Q: What does r2SCAN give for NaPb2PdF11 (P1)?
A: The largest site-resolved magnetic moment is 1.37 μB, the J_s is 0.00 T and the FM stabilisation energy against the most favourable competing order is -21 meV per magnetic atom.

Q: What does r2SCAN give for Be3BC (R-3m)?
A: The volume per atom is 7 A^3/atom.

As measured, CaMgSi (Pnma) has a volume of 22.93 Å³/atom (296 K, diffraction).
Task: estimate the PBE result for calcium magnesium silicide (Pnma).
Answer: volume per atom 23 A^3/atom

Q: What does PBE give for La5Pb3N (I4/mcm)?
A: The volume per atom is 32 A^3/atom.

Measurements on Sc3OsC4 (Immm) find a volume of 11.51 Å³/atom (293 K, diffraction).
Q: What does PBE give for Sc3OsC4 (Immm)?
A: The volume per atom is 12 A^3/atom.

Q: What does r2SCAN give for Gd3Au4Ge4 (Immm)?
A: The bulk modulus B_0 is 104 GPa.

Task: estimate the r2SCAN result for BaCaRh4P4 (P4/mmm).
Answer: volume per atom 18 A^3/atom

Q: What does r2SCAN give for Ca3Ga2Ge2 (Immm)?
A: The formation enthalpy is -0.7 eV atom⁻¹.

Q: What does PBEsol+U+V give for CsMnCl4 (R-3) (element: Mn)?
A: The average linear-response Hubbard U is 6.10 eV, the metal–ligand Hubbard ⟨V⟩ (LR) is 0.33 eV and the d character of the VBM (PBEsol+U+V) is 0.0 %.

Task: estimate the DD-r2SCANH with spin-orbit coupling result for KIrS2 (R-3m).
Answer: offset of the lowest direct gap above the band gap computed with DD-r²SCANH 0.15 eV

Q: What does HSE06 give for BaNiP2 (Pmma)?
A: The calculated minimum direct band gap is 1.27 eV.

Q: What does r2SCAN give for HfNbGaC (R3m)?
A: The bulk modulus B_0 is 166 GPa.

Q: What does r2SCAN+U give for NiScO2 (R-3m)?
A: The largest site-resolved magnetic moment is 0.95 μB, the J_s is 0.00 T and the FM stabilisation energy against the most favourable competing order is -9 meV per magnetic atom.

Task: estimate the r2SCAN result for CsNp2Se6 (Immm).
Answer: density 6.43 g cm⁻³, energy relative to the most stable decomposition products -62 meV/atom, atomization energy per atom 4.18 eV atom⁻¹ and DOS at E_F 0.40 per eV per atom

Q: What does r2SCAN give for Ba5Bi2O9Cl2 (R32)?
A: The formation enthalpy is -2.3 eV atom⁻¹.

Task: estimate the r2SCAN result for Rh4Pt2Al7 (R-3m).
Answer: formation enthalpy -1.1 eV atom⁻¹

Q: What does r2SCAN+rVV10 give for Cs2AgBSe4 (C2)?
A: The density is 4.50 g cm⁻³ and the atomization energy per atom is 3.44 eV atom⁻¹.

Task: estimate the r2SCAN result for CsSbCl6 (R-3).
Answer: volume per atom 31 A^3/atom

Task: estimate the PBE result for La6WO12 (R-3).
Answer: magnetic moment 0.0 μ_B/atom

Task: estimate the PBE result for Sr2Fe2N3 (C2/c).
Answer: formation enthalpy -0.6 eV atom⁻¹

Task: estimate the r2SCAN+U result for NiAlCrO4 (P2/c).
Answer: largest site-resolved magnetic moment 2.43 μB, J_s 0.00 T and FM stabilisation energy against the most favourable competing order -12 meV per magnetic atom

Q: What does r2SCAN give for Mn3FeN (P4/mmm)?
A: The magnetic moment is 0.1 μ_B/atom.

Task: estimate the r2SCAN result for Hf2Ru2Rh4B (I4/mmm).
Answer: bulk modulus B_0 252 GPa

Task: estimate the r2SCAN result for Pt3Hg (I4/mmm).
Answer: formation enthalpy 0.0 eV atom⁻¹